First-principles data

PET-OMat-S+D3(BJ) (machine-learned potential) gives orthorhombic ordered InP0.5As0.5 in Pmn21 an elastic Debye temperature of 258.9 K.
PET-OMat-S (machine-learned potential) gives WBiO4 in I41/a a volume of 13.9 Å³/atom.
RPBE predicts that orthorhombic ordered In0.5Ga0.5Se in I222 has a volume of 28.6 Å³/atom.
DFT-PBE predicts that TaNbO5 in P1 (P1 order with 67% unlike pairs) (remark: doubtful: the cells may differ in a second way, such as a distortion that only some of them made, so their differences needn't come from the stated change) has an energy relative to the Pm order of -7.199 meV/atom.
HSEsol predicts that cubic Al1 La1 O6 Pb1 Ti1 in F-43m has a calculated smallest direct gap of 4.108 eV.
DFT-PBEsol predicts that cubic Co in Fm-3m has a volume of 10.4 Å³/atom. Measurements on it find a volume of 11.13 Å³/atom (diffraction).
DFT-PBE gives tetragonal ordered Nb0.5Ta0.5CrN in P4mm (remark: doubtful) a calculated band gap of 0.00 eV.
DFT-r2SCAN predicts that AlB2-type HfB2 in P6/mmm (+1.6% uniaxial strain along [0001]) has a mean transverse strain of -0.290 %.